Simulation summary

ordered In0.75Ga0.25Se, two-dimensional (2D) nanosheet, uniaxial strain εyy = +1.2%, y in-plane and ⊥ shortest lattice vector / DFT (PBE) / calculated bandgap 1.35 eV
Sc3YIn4N8 in P3m1, -3% (11-20) biaxial strain, out-of-plane dimension fixed / r2SCAN meta-GGA / calculated bandgap 1.27 eV
TiHfSrBaO6 in F-43m / HSEsol / calculated bandgap 3.90 eV
lithium disilicate (Li2Si2O5) in Ccc2 / r2SCAN meta-GGA / calculated bandgap 5.77 eV
Cd4SSe3 in Cm, +2% uniaxial strain along [010] / RPBE / calculated bandgap 0.79 eV
titanium orthosilicate (TiSiO4) in Cmmm / HSE06 hybrid DFT / calculated bandgap 2.73 eV
Pt2SrPbO6 in P-6m2 / HSE06@PBE / calculated bandgap 2.35 eV
2H-gallium antimonide, uniaxial [11-20] strain of -2.4% / AM05 / calculated bandgap 0.00 eV [experimental value: GaSb (P63mc): band gap 0.84 eV (nanostructure, monochromated valence EELS onset)]
SrY2Ta2O9 in I4/mmm, at 4 GPa / r2SCAN meta-GGA / calculated bandgap 2.61 eV
cadmium sulfate (CdSO4) in Cmcm / r²SCAN+rVV10 / calculated bandgap 3.95 eV
PdCs2As2 in Cmcm / HSE06@PBE / calculated bandgap 1.53 eV
strontium aluminum niobate (Sr2AlNbO6) in P4/mmm, +1.6% (001) biaxial strain, out-of-plane dimension fixed / PBE0@PBE / calculated bandgap 3.25 eV